| Crystal | Symmetry | Case | Method | Remark | Result | experimental value |
|---|---|---|---|---|---|---|
| (100) Ag2CuSb surface | Pmn21 | 9.2 Å thick film | PBE+D3(BJ) | - | electron work function 4.27 eV | - |
| CsKH2F4 | I422 | - | r2SCAN | doubtful: it includes the strain energy of another functional's geometry | mixing enthalpy with respect to I4/mcm CsHF2 and I4/mcm KHF2 31.44 meV/atom | - |
| orthorhombic GeS | Pnma | Li substituting for Ge, 6.25% Li | rev-vdW-DF2 | - | a-axis length 10.53 Å; b-axis length 3.638 Å; unit-cell parameter c 4.324 Å; average distance from the dopant site to its 3 nearest neighbors 2.425 Å; change in cell volume per atom -0.616 % | - |
| alpha-Ta2C | - | neutral H in an interstitial position (H_i), simulation box of 27 atoms | PBEsol | - | maximum host-atom displacement Δr_max 0.071 Å | - |
| (101) NiRu surface | P4/mmm | 17.0 Å thick film | AM05 | - | average DOS within approximately ±0.2 eV of the Fermi level 1.497 states/eV per atom | - |
| Y2In2Sc4AlGa3N12 | C2 | - | LDA | doubtful: it includes the strain energy of another functional's geometry | mixing enthalpy with respect to C2 YInSc2Al2N6 and C2 YInSc2Ga2N6 -2.682 meV/atom | - |
| Sc2Ge2S5 | P-3m1 | two-dimensional structure, 1 monolayer | rev-vdW-DF2 | - | m_h* (harmonic average over directions) 1.238 mₑ | - |
| AlB2-type HfB2 | P6/mmm | Se substituting for B, 1 in 16 | r2SCAN | - | average DOS within approximately ±0.4 eV of the Fermi level 0.231 states/eV per atom | - |
| (111) antifluorite Li2Te surface | - | 11.2 Å thick film | HSE06@PBE | - | electron affinity 1.48 eV | - |
| CoAgCu2Al6 | P3m1 | - | PBEsol | - | a-axis length 4.138 Å; unit-cell parameter c 10.02 Å; theoretical density 5.095 g cm⁻³; ⟨d_NN⟩ 2.422 Å; shortest interatomic distance 2.348 Å | - |
| ordered Sn0.375Si0.125Ge0.5 | P-43m | - | PET-OMAD-S (machine-learned potential) | - | mixing enthalpy with respect to F-43m SiGe and F-43m SnGe 24.33 meV/atom | - |
| FeCoNi | I4mm | - | PBE | - | average DOS within approximately ±0.2 eV of the Fermi level 1.087 states/eV per atom; avg. Fermi velocity v_F 2.658 10⁵ m/s; electron spin polarization in an energy window around E_F -71.36 %; largest on-site spin moment 2.689 Bohr magnetons; Voigt–Reuss–Hill shear modulus 60.88 GPa; E_Hill 164.5 GPa | FeCoNi (alloy, Fm-3m): shear modulus = 65 GPa (isotropic average from single-crystal sound velocities); FeCoNi (fcc, Fm-3m): Young's modulus = 162.3 GPa (tensile test) |
| ScCu2AlO4 | C2/m | - | LDA | - | calculated smallest valence-to-conduction band gap at the same k-point 2.108 eV | - |
| Sn3GeSi2N8 | Pm | neutral Sn vacancy (V_Sn) (site 2 of 3), pure-element reservoirs, 28-atom supercell | PET-OMat-S+D3(BJ) (machine-learned potential) | - | E_form 7.96 eV | - |
| Cs2AgAlCl6 | Fm-3m | Sn dopant on an Al site (Sn_Al), sublattice concentration 1/4 | r2SCAN | - | net spin magnetization integrated over the cell 0.998 Bohr magnetons; largest on-site spin moment 0.208 Bohr magnetons | - |
| WRuO4 | - | slab model of the (100) surface, t_film ≈ 10 Å, surface ∥ parent {110}_tet, S replacing the outermost O | LDA | - | net spin moment 0.11 μB/atom | - |
| SiO2 | - | slab model of the (110) surface, ~9 Å thick, outermost O replaced by Se | PBEsol | doubtful | average DOS within approximately ±0.2 eV of the Fermi level 0.135 states/eV per atom | - |
| ordered Mg0.6Zn0.4O | R-3m | neutral Mg vacancy (V_Mg) (site 2 of 2), simulation box of 40 atoms | r2SCANh | - | calculated max. energy gap near E_F 3.721 eV; calculated energy of the lowest unoccupied state relative to the highest occupied state 0.000 eV; net spin magnetization integrated over the cell 2 Bohr magnetons; largest on-site spin moment 0.241 Bohr magnetons | - |
| alpha-Ti | - | - | MACE-MPA-0 (machine-learned potential) | - | cell volume per atom 17.3 Å³/atom | volume = 17.66 Å³/atom (diffraction) |
| (110) HfSi2C3 surface | Cmc21 | 5.0 Å thick film | r2SCAN | - | surface formation energy 2.27 J/m2 | - |
| SnSb2Te4 | R-3m | neutral Sb vacancy, 28-atom cell | rev-vdW-DF2 | - | average outward breathing displacement of the defect's nearest neighbours -0.024 Å; maximum host-atom displacement Δr_max 0.229 Å | - |
| Ba2SrZr2SnO9 | Cmmm | Cl dopant on an O site (Cl_O) (site 2 of 4), sublattice concentration 1/18 | r2SCAN+rVV10 | doubtful | net spin magnetization integrated over the cell 0.333 Bohr magnetons; largest on-site spin moment 0.028 Bohr magnetons | - |
| (110) L10 NiAu surface | - | 10.4 Å thick film | PBE | - | electron work function 5.10 eV | - |
| Bi3Sb3Se4Te5 | Cm | sheet, 1 layer | optB88-vdW | doubtful | ionization energy 5.30 eV | - |